Calculated properties

With MACE-MPA-0 (machine-learned potential), we obtain for CoPt2Cu (space group P2/m) a modulus of rigidity (Hill average) of 81.66 GPa, an isotropic Young's modulus in the Voigt–Reuss–Hill (VRH) scheme of 217.1 GPa, a Poisson's ratio ν_H in the Hill approximation of 0.329, a longitudinal wave velocity of the polycrystalline aggregate of 4.577 km/s, a speed of sound (shear waves, polycrystal) of 2.309 km/s and a θ_D from the mean sound velocity of 320.6 K.
In experiments on unstrained ZnSb (Pbca), the volume is 24.41 Å³/atom (diffraction). With r²SCAN+rVV10, we obtain for orthorhombic ZnSb (space group Pbca) (-2% uniaxial strain along [100]) a V/N of 23.8 A^3/atom.
With MACE-MPA-0 (machine-learned potential), we obtain for RhCu (space group Pmma) (remark: without LO-TO splitting) a top zone-centre optical mode of 226 cm^-1.
Calculations on germanium tetrabromide (GeBr4) (space group P-43m) with LAK yield a direction-averaged hole mass m_h (harmonic mean) of 2.470 m_e.
With GGA-PBEsol, we obtain for Ge3SiO8 (space group C2/m) (+1.5% uniaxial strain along [100]) a longest O–neighbour distance in the first coordination sphere of 1.935 Å and a mean strain normal to the load axis of -0.470 %.
With GGA-PBEsol, we obtain for Pd2GeSi (space group P4/mmm) a V/N of 14.5 A^3/atom.
Calculations on InAlO3 (space group R3m) with MACE-MPA-0 (machine-learned potential) yield a min. optical phonon freq. at Γ (imag. as negative) of 175.8 cm^-1.
Calculations on Sn4GeSi7 (space group Cm) (+2% uniaxial strain along [010], other dimensions held) with r²SCAN yield an average distance from each atom to its closest neighbor of 2.471 Å, a shortest Si–neighbor distance in the first coordination shell of 2.376 Å and a longest Si–neighbour distance in the first coordination sphere of 2.630 Å.
With GGA-PBE, we obtain for L12 Ni3Pt (space group Pm-3m) a longitudinal wave velocity of the polycrystalline aggregate of 5.075 km/s, a speed of sound (shear waves, polycrystal) of 2.682 km/s and a θ_D from the mean sound velocity of 387.7 K.
With GW (G0W0 from PBE), we obtain for Cd2SeTe (space group P3m1) (+3% biaxial strain in the (0001) plane) a calculated band gap E_g of 0.85 eV.
Calculations on V2Cu5O6 (space group P1) with r²SCAN yield a maximum atom-resolved spin moment of 1.700 Bohr magnetons.
With GGA-PBEsol, we obtain for alpha-Si3N4 (space group P31c) (+0.5% biaxial strain in the (0001) plane) (remark: doubtful) a direction-averaged hole mass m_h (harmonic mean) of 1.338 m_e.